Q: What does DFT-PBE give for the (110) surface of cubic BAs (F-43m) (11.8 Å film)?
A: The surface energy is 1.44 J/m2.

Q: What does DFT-PBE give for cubic YSc6AlN8 (No. 225)?
A: The energy of formation is -1.73 eV/atom.

Q: What does DFT-PBEsol give for the (010) surface of Fe2Ni3Al5 (C2/m) (4.0 Å film) (remark: doubtful)?
A: The surface energy is 2.30 J/m2.

Task: estimate the DFT-PBE result for the (100) surface plane of orthorhombic CuCrF4 (No. 65) (t_film = 13.5 Å) (remark: doubtful).
Answer: spin polarisation near the Fermi level 60.64 %

Task: estimate the vdW-DF-C09 result for a neutral Li interstitial defect in monoclinic ordered Mg0.5Zn0.5O (No. 8) (36 atoms per supercell).
Answer: calculated widest gap near the Fermi level 1.945 eV and calculated gap between filled and empty levels 0.000 eV
In the lab, Mg0.5Zn0.5O (alloy, P63mc) shows a band gap of 4.5 eV (film).

Q: What does HSE06@PBE give for the (100) surface plane of orthorhombic ordered Ge0.5Si0.5O2 (No. 31) (t_film = 8.4 Å)?
A: The electron affinity is 5.40 eV.

Task: estimate the r²SCAN+D3(BJ) result for a two-dimensional (2D) nanosheet of orthorhombic ordered Hf0.5Zr0.25Ti0.25NBr (No. 42) (number of layers: 1).
Answer: calculated smallest direct gap 1.784 eV

Q: What does DFT (LDA) give for the (10-10) surface plane of ZnO (t_film = 5.7 Å)?
A: The electron affinity is 4.75 eV.
In the lab, it shows an electron affinity of 4.6 eV (single crystal, (10-10) face, sputtered and annealed, extrapolated to time zero after annealing, ARUPS).

Q: What does DFT-PBE give for substitutional O on the N site in hexagonal TaWN2 (No. 187) (25% O doping)?
A: The density of states within about 0.4 eV of the Fermi level is 0.311 states/eV per atom.

Q: What does SevenNet-l3i5 (machine-learned potential) give for rhombohedral ordered CdHf0.5Ti0.5O3 (No. 146)?
A: The shear modulus (Hill average) is 63.74 GPa, the Young's modulus (Hill average) is 168.2 GPa, the highest zone-centre vibration of the computed cell is 741.6 cm⁻¹, the Poisson's ratio (Hill average) is 0.319, the longitudinal speed of sound in a polycrystal is 5.712 km/s and the transverse speed of sound in a polycrystal is 2.942 km/s.

Q: What does DFT-PBEsol give for orthorhombic ordered ZnS0.75Te0.25 (No. 38)?
A: The energy of formation is -0.65 eV/atom.

Task: estimate the DFT-r2SCAN result for neutral Cl on the Br site in tetragonal ordered KBr0.5Cl0.5 (No. 123) (32 atoms per supercell).
Answer: mean outward shift of the defect site's first shell of neighbours -0.048 Å and largest shift of a host atom 0.049 Å

Task: estimate the DFT-r2SCAN result for the (11-20) surface plane of NiAs-type NiTe (t_film = 9.9 Å).
Answer: surface energy 0.54 J/m2

Task: estimate the PET-OMAD-S (machine-learned potential) result for the (010) surface of RuAl2N3 (Pmmn) (6.2 Å film).
Answer: surface energy 1.20 J/m2

Q: What does DFT-HSE06 give for a two-dimensional (2D) nanosheet of orthorhombic MgCl2 (No. 51) (number of layers: 1)?
A: The ionization energy is 8.53 eV.

Q: What does DFT (LDA) give for a thin (110)-oriented layer of BP (about 11 Å thick, with nitrogen in place of the outermost phosphorus)?
A: The ionization energy is 5.24 eV.